Benchmark for CoCr2O4 spinel

Thermal expansion at 300 K. Calculations give 5.1 10⁻⁶/K with r²SCAN+U and 5 10⁻⁶/K with r²SCAN+U, quasi-harmonic to first order. Experiment gives 7.4 10⁻⁶/K (298 to 1173 K, Setsys thermal analyser).

Density. Calculations give 5.297 g/cm³ with PBEsol, 5.22 g/cm³ with HSE06, 5.18 g/cm³ with r²SCAN+U, 5.25 g/cm³ with r²SCANh, 5.17 g/cm³ with PBE, 5.29 g/cm³ with r²SCAN+rVV10, 5.22 g/cm³ with r²SCAN+U+rVV10 and 5.24 g/cm³ with r2SCAN. Measurements give 5.14 g/cm³ (298 K), 5.24 g/cm³ (spinel, X-ray density) and 5.26 g/cm³ (spinel, X-ray density).

Curie-Weiss temperature. Calculations give -366 K with r2SCAN. Measurements give -650 K (spinel) and -600 K (on a bulk sample).